Calculated properties

compound	symmetry	functional	remark	result	experiment
monoclinic AuSe₂	P2₁/c, #14	DFT-HSE06	-	calculated least direct gap 1.26 eV; density 6.69 g/cm³; energy above competing phases 119 meV/atom	-
cubic Cl₆NaRb₂Tm	Fm3̄m, #225	DFT-HSE06	4f levels left out	calculated least direct gap 6.56 eV; calculated band gap with spin-orbit coupling 6.47 eV	-
HgTeSe2	P21	HSE06+D3	-	calculated least direct gap 1.64 eV; density 7.41 g/cm³; energy above competing phases 49 meV/atom	-
NaDyO2	C2/c	DFT-HSE06	4f levels left out	calculated least direct gap 5.78 eV	-
rhombohedral Ca₂PbSnTe₄	R3̄m, #166	DFT-HSE06	-	calculated least direct gap 1.73 eV	-
monoclinic BrCdS₂Sb	C2/m, #12	DFT-HSE06	-	calculated least direct gap 2.38 eV	-
tetragonal Cu₂SiTe₄Zn	I4̄, #82	DFT-HSE06	-	calculated least direct gap 1.55 eV; density 5.63 g/cm³; energy above competing phases -11 meV/atom	Cu2SiTe4Zn (tetragonal): density = 5.795 g/cm³ (from X-ray cell); Cu2SiTe4Zn (tetragonal, I-42m): band gap = 1.47 eV
Mg3(BO3)2	Pnnm	DFT-HSE06	-	calculated least direct gap 7.62 eV	-
tetragonal CdMgSe₂	I4̄2d, #122	DFT-r2SCAN	-	calculated least direct gap 2.13 eV	-
rhombohedral Br₆Cu₂Tc	R3̄, #148	DFT-HSE06	-	calculated least direct gap 1.74 eV	-
monoclinic CdMoO₆P	P2₁/c, #14	DFT-HSE06	-	calculated least direct gap 2.78 eV	-
orthorhombic As₂K₂Si	Ibam, #72	DFT-HSE06	-	calculated least direct gap 2.09 eV	-
Y3GaO6	Cmc21	DFT-HSE06	-	calculated least direct gap 5.60 eV; calculated band gap with spin-orbit coupling 5.47 eV	band gap = 5.49 eV (powder, UV-visible absorption)
orthorhombic Cd₃K₂Te₄	Pnma, #62	DFT-HSE06	-	calculated least direct gap 2.36 eV	-
monoclinic O₃PRb₂	C2/m, #12	DFT-HSE06	-	calculated least direct gap 5.85 eV	-
Ag2CdGeSe4	Pc	DFT-HSE06	-	calculated least direct gap 1.27 eV	-